{"formula": "zinc-blende InP", "sg": "No. 216", "measured": "band gap = 1.42 eV", "xc": "DFT-LDA", "computed band gap [eV]": 0.36}
{"formula": "CaPbSSe", "sg": "No. 160", "xc": "WC", "hole mass (harmonic mean over directions) [m_e]": 0.294}
{"formula": "AgAl2CuO4", "sg": "No. 187", "case": "-1.2% biaxial strain in the (0001) plane", "xc": "r²SCAN", "remark": "without LO-TO splitting", "highest zone-center phonon frequency [cm-1]": 850}
{"formula": "InGaS2", "sg": "I4/mcm", "xc": "r²SCAN", "formation energy [eV/atom]": -0.74}
{"formula": "AlSc3", "sg": "No. 221", "xc": "mBEEF", "density of states within about 0.2 eV of the Fermi level [states/eV per atom]": 1.465, "mean Fermi velocity [10⁵ m/s]": 2.354}
{"formula": "Nb3In", "sg": "Cmmm", "measured": "Nb3In (Pm-3n): volume = 18.64 Å³/atom (diffraction)", "xc": "r²SCAN", "volume [Å³/atom]": 18.9}
{"formula": "AgAsPt", "sg": "No. 216", "xc": "HSE03+SOC", "remark": "without LO-TO splitting", "highest zone-center phonon frequency [cm-1]": 168}
{"formula": "GeRu2SiY", "sg": "No. 107", "case": "+1% biaxial strain in the (001) plane", "xc": "rMS-RPBEl", "volume [Å³/atom]": 17.3}